Calculations on Cu3Au-type HfPt3 (-1.5% (001) biaxial strain) with HSE06 yield a N(E) within ~0.2 eV of EF of 0.047 states/eV per atom, an energy difference ΔE with respect to the unstrained lattice of 8.697 meV per atom and a mean biaxial stress (tension positive) of -6.066 GPa.
Calculations on Al4PAs2Sb (space group P-42m, tetragonal) with HSE06 yield a calculated E_gap of 1.26 eV.
With r2SCAN, we obtain for Ba2HgO2Br2 (space group C2/m, monoclinic) a minimum distance from Ba to its nearest neighbors of 2.588 angstrom and a maximum distance from Ba to its first-shell neighbors of 2.634 angstrom.
With r2SCAN, we obtain for LaHfSbO6 (space group P312, trigonal) a cell volume per atom of 14.4 Å³/atom.
With PBEsol+SOC, we obtain for CaLaPt2Zn2 (space group P-3m1, trigonal) (in the unit cell of SrLaPt2Zn2) (remark: doubtful) a N(E) within ~0.2 eV of EF of 0.592 states/eV per atom.
With M06-SX, we obtain for Sn2ZnSSe2 (space group P3m1) a calculated smallest direct gap of 1.256 eV.
With r2SCAN, we obtain for GeSi7 (space group I-42m, tetragonal) (+3% biaxial strain in (001), no Poisson relaxation) a calculated E_gap of 0.55 eV.
With LDA (VWN), we obtain for AuBiTe2 (space group R-3m, rhombohedral) a calculated E_gap of 0.00 eV.
With HSE06, we obtain for MgZn2Be3As3H3 (space group R3, rhombohedral) a formation energy of -0.02 eV atom⁻¹.
Calculations on Tl2SnPbS3 (space group Cm) with LDA yield a formation energy of -0.47 eV atom⁻¹.
With HSE06, we obtain for AgZnAsO4 (space group I-4) (remark: doubtful: two programs disagree under PBEsol) a c-axis lattice parameter of 8.369 angstrom.
Calculations on CaSc2AlO (space group P4/mmm, tetragonal) with HSE12s yield a frequency of the lowest Γ-point optical mode (negative values denote imaginary frequencies) of 164.5 1/cm.
With PBEsol, we obtain for CdAlAsSe (space group R3m, rhombohedral) (-3% (0001) biaxial strain) a cell volume per atom of 24.2 Å³/atom.
With SevenNet-l3i5 (machine-learned potential), we obtain for V2Ru2PtAu3 (space group Fmmm, orthorhombic) a cell volume per atom of 15.4 Å³/atom.
With HSE06, we obtain for Ca3SeC3 (space group P-6m2) a calculated smallest direct gap of 2.775 eV.
Calculations on W2IrCu (space group I4/mmm, tetragonal) with PBEsol yield a N(E) within ~0.2 eV of EF of 1.070 states/eV per atom, an average Fermi velocity of 3.219 10⁵ m/s, a Voigt–Reuss–Hill shear modulus of 86.75 GPa, a Hill-averaged Young's modulus of 237.3 GPa, a C11 of 343.5 GPa and a C12 of 318.2 GPa.
With r2SCAN, we obtain for D022 vanadium trialuminide (space group I4/mmm, tetragonal) ([100]–[001] shear strain: +6.75%) a frequency of the lowest Γ-point optical mode (negative values denote imaginary frequencies) of 224.6 1/cm.
Calculations on Ga3AlN3Sb (space group R3m, rhombohedral) with PET-OMat-S (machine-learned potential) yield a formation energy of -0.44 eV atom⁻¹.
Calculations on K4H3F (space group I4/mmm, tetragonal) with r2SCAN yield a frequency of the lowest Γ-point optical mode (negative values denote imaginary frequencies) of 88.10 1/cm, an orientationally averaged electronic relative permittivity εr,∞ of 2.409, a static refractive index n(0) averaged over directions of 1.552 and a linear birefringence (e-ray index minus o-ray index) of -0.001.
With LDA, we obtain for HgZnS2 (space group Pmn21, orthorhombic) a CBM effective mass of 0.08 m0.
With PET-OMAD-S (machine-learned potential), we obtain for Nb2V3Zn (space group Amm2, orthorhombic) a bulk modulus K of 155 GPa.
Measurements on MgZnO2 (alloy, P63mc) find a band gap of 4.5 eV (film). With BEEF-vdW, we obtain for MgZnO2 (space group P4/mmm, tetragonal) (ε_[110] = -1.5%, uniaxial) a calculated smallest direct gap of 2.632 eV.
With LDA, we obtain for InAl (space group Pmmn, orthorhombic) a N(E) within ~0.2 eV of EF of 0.415 states/eV per atom and an average Fermi velocity of 11.03 10⁵ m/s.
Experimentally, TiAl3 (I4/mmm) has a Poisson's ratio of 0.18. Experimentally, TiAl3 (tI8, I4/mmm) has a shear modulus of 93 GPa (polycrystal, average of single-crystal constants). Experimentally, TiAl3 (I4/mmm) has a Young's modulus of 220 GPa (nanoindentation). With r2SCAN, we obtain for D019 titanium trialuminide a N(E) within ~0.2 eV of EF of 0.566 states/eV per atom, a Voigt–Reuss–Hill shear modulus of 80.07 GPa, a Hill-averaged Young's modulus of 194.6 GPa, a total energy with respect to the I4/mmm structure of 81.29 meV per atom, a Poisson's ratio νH in the Hill approximation of 0.215 and a polycrystalline longitudinal sound velocity of 8.015 km/s.